First-principles data

orthorhombic IrC2 (No. 71) by HSE -> calculated band gap 0.00 eV
VPd2Ni2 (C2/m) by HSE -> calculated band gap 0.00 eV
tetragonal LaRhAl5 (No. 123) by r²SCAN -> calculated band gap 0.00 eV
monoclinic ordered Cs0.75Rb1.25Se (No. 6), at the lattice parameters of Cs3Rb5Te4 by HSE -> calculated band gap 2.21 eV
tetragonal GeSi6C (No. 111), at the lattice parameters of SnSi6C by HSE -> calculated band gap 0.00 eV
tetragonal ordered In0.2Ga0.8P (No. 119), at the lattice parameters of InGa4As5 by HSE -> calculated band gap 1.47 eV
trigonal NaSnAs (No. 156) by HSE -> calculated band gap 0.77 eV [experiment: NaSnAs (P63mc): band gap = 0.65 eV (powder, diffuse reflectance)]
monoclinic ordered RbIBr0.5Cl0.5 (No. 8) by GGA-PBEsol -> calculated band gap 1.99 eV
monoclinic Hf2SnSTe5 (No. 8) by HSE06+D3(BJ) -> calculated band gap 0.00 eV
monoclinic CsAlSe2 (No. 15) by evGW@r²SCAN -> calculated band gap 5.14 eV
monoclinic Si3CO8 (No. 5) by r²SCAN -> calculated band gap 6.84 eV
rhombohedral SrMgSe2 (No. 160), at the lattice parameters of CaMgSe2 by TASK -> calculated band gap 3.55 eV
monoclinic Pd4Au (No. 12) by DFT-LDA -> calculated band gap 0.00 eV
tetragonal NbVF6 (No. 139) by HSE (remark: doubtful) -> calculated band gap 2.19 eV
LuSbO4 (C2/m) by SCAN+rVV10 -> calculated band gap 2.98 eV
Cd3SnTe4 (I-42m), on the lattice of Zn3SnTe4 by B1WC -> calculated band gap 1.04 eV